crystal & symmetry & system & functional & remark & result & experiment \\
\hline
WMoS4 & P-6m2 & +3% biaxial strain in the (0001) plane, other dimensions held & PBE+D3(BJ) & doubtful & one-third of the trace of the high-frequency dielectric tensor 12.47 & - \\
BaMnSb₂ & I4/mmm & +2% biaxial strain parallel to (001) & MACE-MPA-0 (machine-learned potential) & - & volume per atom 31.4 Å3/atom & unstrained BaMnSb2 (I4/mmm): volume 31.22 Å³/atom (diffraction) \\
CaNiBO₄ & Ccc2 & - & PBE+U & - & volume per atom 13.7 Å3/atom & - \\
TaTiAl6 & P-6m2 & - & PET-MAD-S 1.6 (machine-learned potential) & - & C44 46.56 GPa & - \\
Sr₂HfTiO₆ & P4/mcc & - & GGA-PBE & - & volume per atom 13.2 Å3/atom & - \\
Sn₂Si₅Ge & P3m1 & uniaxial strain ∥ [112̄0]: +0.5% & GGA-PBE & - & volume per atom 24.5 Å3/atom & - \\
TbReFe₁₁ & Imm2 & - & GGA-PBE & - & formation energy per atom -0.02 eV/atom & - \\
Cu₃Te₂ & P4mm & +1.5% biaxial strain parallel to (001) & GGA-PBEsol & - & mean density of states in a window of roughly ±0.2 eV centred on E_F 0.407 states/eV per atom; strain energy per atom 2.455 meV/atom; average in-plane stress (tensile positive) 1.440 GPa & - \\
YNi₄Al₈ & I4/mmm & - & LDA & - & mean density of states in a window of roughly ±0.4 eV centred on E_F 0.365 states/eV per atom & - \\
YAlN₂ & P4/mmm & - & AM05 & - & minimum optical phonon frequency ω_min at the Γ point (imaginary modes negative) -290.8 cm^-1 & - \\
Zn4SSe2Te & Cm & - & PET-OMAD-S (machine-learned potential) & - & volume per atom 22.8 Å3/atom & - \\
Cd2SnGeO6 & R3 & - & MACE-MPA-0 (machine-learned potential) & without LO-TO splitting & highest optical phonon frequency at Γ 675 cm^-1 & - \\
PtCoGeSi & Pmc21 & -3% uniaxial strain along [100] & GGA-PBE & - & calculated band gap 0.00 eV & - \\
Ge₂Bi₂Te₅ & Cm & - & GLLB-SC & - & calculated band gap 0.61 eV & - \\
1T-SnSe₂ & - & - & SevenNet-l3i5+D3(BJ) (machine-learned potential) & - & minimum optical phonon frequency ω_min at the Γ point (imaginary modes negative) 112.8 cm^-1 & - \\
MoS2 & - & sheet, +3% uniaxial strain along a shortest lattice vector, other dimensions held & REBO (force field) & - & strain energy per atom 12.15 meV/atom; uniaxial stress (tension positive) 4.403 N/m & - \\
NbMo₂WS₈ & P6̄m2 & - & PBE+D3(BJ) & - & formation energy per atom -1.02 eV/atom & - \\
CuZnO2 & P4/mmm & - & MACE-MPA-0 (machine-learned potential) & - & formation energy per atom -0.98 eV/atom & - \\
Ga₃Al₃NAs₅ & Pm & - & PET-MAD-S 1.6 (machine-learned potential) & - & VRH shear modulus G 44.86 GPa; aggregate Young's modulus Y (VRH) 112.3 GPa & - \\
Cr3FeO6 & R3 & -1% biaxial strain in the (0001) plane & GGA-PBE & - & total magnetic moment per atom 0.20 μ_B/atom & - \\
LaYO3 & P-3m1 & +3.6% biaxial strain in the (0001) plane, other dimensions held & HSE06@PBE & - & calculated lowest direct bandgap 5.745 eV & - \\
hexagonal InN & - & - & HSEsol & - & calculated band gap 0.52 eV & band gap 0.68 eV (300 K, direct) \\
HgC2Se2 & Pc & - & GGA-PBEsol & doubtful & CBM effective mass 0.71 m0 & - \\
ScAgCl₄ & P2/m & - & PBE+D3(BJ) & doubtful & CBM effective mass 1.85 m0 & - \\
GaAlAsSb & C2/m & - & GGA-PBEsol & - & mean density of states in a window of roughly ±0.2 eV centred on E_F 0.345 states/eV per atom; ⟨v_F⟩ 10.84 10⁵ m/s & - \\
Ta₂H & C2/m & - & vdW-DF-cx & - & mean density of states in a window of roughly ±0.2 eV centred on E_F 0.527 states/eV per atom; ⟨v_F⟩ 5.405 10⁵ m/s & - \\
CdZnGe₄O₁₀ & Amm2 & (001) in-plane biaxial strain of -2.4%, no out-of-plane cell relaxation & PET-OMAD-S+D3(BJ) (machine-learned potential) & doubtful: it relaxed to a cell whose proportions differ from the given one's by over 8% & strain energy per atom 16.45 meV/atom; average in-plane stress (tensile positive) -10.40 GPa & - \\
Al₂SeS & P6̄m2 & - & r2SCAN+D3(BJ) & doubtful: it includes the strain energy of another functional's geometry & formation energy per atom -0.93 eV/atom & - \\
FeO & Fm-3m & - & LDA & - & total magnetic moment per atom 1.98 μ_B/atom & - \\
anatase (TiO₂) & - & - & GW (G₀W₀@PBE) & - & calculated lowest direct bandgap 4.016 eV & smallest direct gap 3.5 eV (anatase) \\
AgLiS & Cmcm & -2% biaxial strain parallel to (010) & PET-OMAD-S (machine-learned potential) & - & volume per atom 17.3 Å3/atom & - \\
Mo₄SSe₇ & Cm & uniaxial strain ∥ [010]: -0.8% & GFN1-xTB (tight binding) & doubtful: it relaxed to a cell whose proportions differ from the given one's by over 8% & directional harmonic mean hole mass ⟨1/m_h*⟩⁻¹ 1.257 m0; strain energy per atom 0.490 meV/atom; uniaxial stress (tension positive) -0.978 GPa & - \\